compound; symmetry; system; expt.; functional; remark; calculated band gap E_g [eV]
tetragonal Lu2WMo; P4mm; -3% (100) biaxial strain, out-of-plane dimension fixed; -; PBEsol; -; 0.00
orthorhombic triuranium octoxide; Cmmm; initialized in the C222 phase; U3O8 (Amm2): band gap = 1.89 eV (film, UV-vis spectroscopy); HSE12s; doubtful; 2.38
tetragonal ZrRhAl5; P4/mmm; -; -; HSE06; -; 0.00
C3NH5Cl; -; sheet; -; r2SCAN; -; 4.61
monoclinic HfTiPtS6; Cm; at the lattice parameters of HfZrPtS6; -; r2SCAN; -; 0.93
CrCo; P4/mmm; -; -; HSE06; -; 0.00
triclinic In2GaBNP3; P1; (010) in-plane biaxial strain of +2%; -; r2SCAN0; -; 1.54
InSiO3; P-31m; -3% uniaxial strain along [1-100], other dimensions held; -; evGW0@r2SCAN; -; 4.70